Computed values

Fe3Cu4 (space group R3) | HSE12 (remark: doubtful: the cells may be in different spin or electronic states, so their differences needn't come from the stated change) | total magnetic moment per atom 1.3 μB/atom
CoCuP2O7 (space group C2) | DFT (LDA) | total magnetic moment per atom 0.4 μB/atom
Cu3Ni6Ru4Co2 (space group C2/m), -2.25% uniaxial strain along [010], other dimensions held | DFT-PBEsol | total magnetic moment per atom 0.2 μB/atom
Co5Fe (space group Cmmm) | DFT-HSE06 | total magnetic moment per atom 2.1 μB/atom
GaNiMn (space group P63/mmc) | r²SCAN-L | total magnetic moment per atom 1.1 μB/atom
CoRu3MoTi3 (space group P4mm), +3% biaxial strain in the (100) plane, other dimensions held | DFT-HSE06 | total magnetic moment per atom 0.3 μB/atom
Co2FeGa (space group Fm-3m) | MGGAC | total magnetic moment per atom 1.3 μB/atom [observed: saturation moment per atom = 1.292 μB]
Al5Mn3 (space group Cmmm) | AM05 | total magnetic moment per atom 0.0 μB/atom